Simulation summary

Within PET-OMat-S (machine-learned potential), Na4H3F in P4/mmm is found to have a mean atomic volume of 13.7 Å³ per atom.
3R-MoS2 in R3m was studied in GFN1-xTB (tight binding) (remark: doubtful: it relaxed to a cell whose proportions differ from the given one's by over 8%), where its mean atomic volume equals 17.8 Å³ per atom. Experimentally, it has a volume of 17.68 Å³/atom (diffraction).
Al4P3As in R3m was studied in DFT-PBEsol, where its mean atomic volume equals 21.1 Å³ per atom.
ordered Hf0.5Ti0.5O2 in I-4m2 was studied in DFT (LDA), where its mean atomic volume equals 12.3 Å³ per atom.
Within PET-MAD-S 1.6 (machine-learned potential), Pb2SnSSe2 in P3m1 is found to have a mean atomic volume of 28.0 Å³ per atom.
Na10In2Se7S in Pm was studied in vdW-DF-cx, where its mean atomic volume equals 26.3 Å³ per atom.
TaCu in R-3m was studied in ADP (force field) (remark: doubtful: it relaxed to a cell whose proportions differ from the given one's by over 8%), where its mean atomic volume equals 16.0 Å³ per atom.
Within EAM (force field), Ag2Cu2Al in R3m is found to have a mean atomic volume of 15.1 Å³ per atom.
TaMo2N3 in R32 was studied in RPBE, where its mean atomic volume equals 10.5 Å³ per atom.
Within PET-MAD-S 1.6 (machine-learned potential), In3Ga3Sb5As in Cm is found to have a mean atomic volume of 30.8 Å³ per atom.
Ca2PbTiO6 in I4/m was studied in DFT-PBEsol, where its mean atomic volume equals 12.4 Å³ per atom.
ZnSnO3 in R32 was studied in MACE-MPA-0 (machine-learned potential), where its mean atomic volume equals 11.8 Å³ per atom.